First-principles data

| Formula | Symmetry | Method | Result | measured |
|---|---|---|---|---|
| Be₄Zr₃ | Immm | r²SCAN | ρ 4.86 g/cm^3; ΔE vs. competing phases 48 meV/atom; cohesive energy E_c 4.74 eV atom⁻¹; electronic density of states at the Fermi level N(E_F) 0.58 per eV per atom | - |
| SnPt₂Sb | Pmma | r²SCAN | ΔH_f -0.52 eV atom⁻¹ | - |
| BaTl₂XeSe₂ | R-3m | r2SCAN+rVV10 | ΔH_f -1.00 eV atom⁻¹ | - |
| HfN on 2.2 nm HfO2 and 0.7 nm SiO2, oxygen plane with 3 C | - | Tsu-Esaki tunnelling with the PBEsol/HSE06 barrier and PBEsol band mass | log₁₀ J_g -5.40 A/cm² | - |
| CsC₆ (0001) | P6₃/mmc | r2SCAN+rVV10 | E_surf 0.38 J m⁻² | - |
| LuSI | Pmmn | rev-vdW-DF2 | ΔH_f -1.79 eV atom⁻¹ | - |
| PaTlO₃ | Pm-3m | r²SCAN | compression modulus 147 GPa | - |
| diamond C(111) with coverages θ_F = 2/3 and θ_H = 1/3 | - | GGA-PBEsol | grafting energy 0.693 eV per site | - |
| BeK₄P₂ | R-3m | r2SCAN+rVV10 | calculated VBM–CBM gap 1.53 eV | - |
| zinc-doped GaAs with a dopant concentration of 10^20 cm⁻³, grown at 900 °C and anion share 1 | - | r2SCAN | log10 of the free hole concentration p in cm⁻³ 19.99; log10 of the solubility limit in cm⁻³ 20.36; supersaturation (μ − μ_sat) -0.195 eV | - |
| In₄Ir₄Sc | R-3m | LDA | net magnetic moment μ 0.00 μB/atom | - |
| AlB2-type TiB2 | P6/mmm | r²SCAN | cell volume per atom 8.5 Å3/atom | volume = 8.59 Å³/atom (diffraction) |